According to HSE06, Au2NiSi (I4/mmm) has a density of electronic states g(E) within roughly 0.2 eV on either side of the Fermi level of 0.346 states/eV per atom and an average v_F of 8.496 10⁵ m/s.
According to LDA (VWN), Nb5W (C2/m) has a density of electronic states g(E) within roughly 0.2 eV on either side of the Fermi level of 1.221 states/eV per atom.
At the mBEEF level, In2PbBi2 (C2/m) (remark: doubtful) shows a density of electronic states g(E) within roughly 0.2 eV on either side of the Fermi level of 0.361 states/eV per atom.
According to BLYP, GaIn4AsSb4 (R3m) has a density of electronic states g(E) within roughly 0.2 eV on either side of the Fermi level of 0.054 states/eV per atom.
According to PBEsol, FeB-type HfSi (+1% biaxial strain in the (100) plane) has a density of electronic states g(E) within roughly 0.2 eV on either side of the Fermi level of 0.220 states/eV per atom, a strain energy E_s of 2.934 meV per atom and an average in-plane normal stress (+ tensile, − compressive) of 2.825 GPa.
According to HSE06, Ga2Cu2ScY (P-3m1) has a density of electronic states g(E) within roughly 0.2 eV on either side of the Fermi level of 0.324 states/eV per atom, a Hill-averaged shear modulus G_H of 63.40 GPa, an aggregate Young's modulus Y (VRH) of 153.9 GPa, a C11 of 207.4 GPa, a C12 of 56.08 GPa and a C13 of 34.44 GPa.
At the AM05 level, Al5CuW4 (P4/mmm) shows a density of electronic states g(E) within roughly 0.2 eV on either side of the Fermi level of 0.608 states/eV per atom.
According to HSEsol, AuB (P4/nmm) (on the lattice of IrB) has a density of electronic states g(E) within roughly 0.2 eV on either side of the Fermi level of 0.255 states/eV per atom.
According to WC, MoTaTi2C4 (P2/m) has a density of electronic states g(E) within roughly 0.2 eV on either side of the Fermi level of 0.362 states/eV per atom.
At the r2SCAN level, L10 FePt (P4/mmm) (at 6 GPa) shows a density of electronic states g(E) within roughly 0.2 eV on either side of the Fermi level of 0.590 states/eV per atom, an average v_F of 5.575 10⁵ m/s, a DOS spin polarization near E_F of -54.53 % and a maximum spin magnetic moment on a single atom of 3.263 Bohr magnetons. Experiment gives FePt (P4/mmm) an ordered moment of 2.8 μB (for Fe, by neutron diffraction, on a bulk sample).
At the HISS level, NbTi3C2N2 (I4/mmm) shows a density of electronic states g(E) within roughly 0.2 eV on either side of the Fermi level of 0.249 states/eV per atom.
At the r2SCAN level, In2LaBa (P4/mmm) shows a density of electronic states g(E) within roughly 0.2 eV on either side of the Fermi level of 0.593 states/eV per atom and an average v_F of 4.803 10⁵ m/s.